First-principles data

C54 titanium disilicide by DFT (PBE) => ΔHf -0.5 eV/atom; vs lab value: formation enthalpy = -160 kJ/mol (mass spectrometry)
galena (lead sulfide) by rVV10 => ΔHf -0.7 eV/atom; vs lab value: formation enthalpy = -98 kJ/mol (give or take 0.023, at 298 K, by oxide melt solution calorimetry)
Mn4NbTi [P6_3mc] by PET-OMat-S (machine-learned potential) => ΔHf -0.3 eV/atom
CuLiS [P6_3/mmc] by r2SCAN+D3(BJ) => ΔHf -0.8 eV/atom
titanium orthosilicate (TiSiO4) [P2] by DFT (PBEsol) (remark: doubtful: it includes the strain energy of another functional's geometry) => ΔHf -2.9 eV/atom
monoclinic indium monoselenide [C2/m], freestanding sheet, 1 layer by PBE+D3(BJ) => ΔHf -0.3 eV/atom
titanium tribromide (TiBr3) [P-1], freestanding sheet, 1 layer by SevenNet-0 (machine-learned potential) (remark: doubtful: it includes the strain energy of another functional's geometry) => ΔHf -1.4 eV/atom
tungsten diphosphide (WP2) [C2/m] by DFT-LDA (remark: doubtful: it includes the strain energy of another functional's geometry) => ΔHf -0.5 eV/atom
CdBrCl [Cm] by PBE+D3(BJ) => ΔHf -1.1 eV/atom
Bi4Sb4Se5STe6 [Pm] by PBE+D3(BJ) => ΔHf -0.3 eV/atom
cadmium thiogallate (CdGa2S4) [Ama2] by r2SCAN meta-GGA => ΔHf -0.8 eV/atom
SnCs4S4 [P-43m] by DFT (PBEsol) => ΔHf -1.0 eV/atom
potassium tellurite (K2TeO3) [P-3] by DFT (PBEsol) => ΔHf -1.6 eV/atom
zinc-blende boron arsenide by r2SCAN meta-GGA => ΔHf -0.1 eV/atom
MoSi2-type CuHf2 by DFT (PBE) (remark: doubtful: it includes the strain energy of another functional's geometry) => ΔHf -0.1 eV/atom
MoMgPb2O6 [I4/m] by r2SCAN+rVV10 => ΔHf -2.0 eV/atom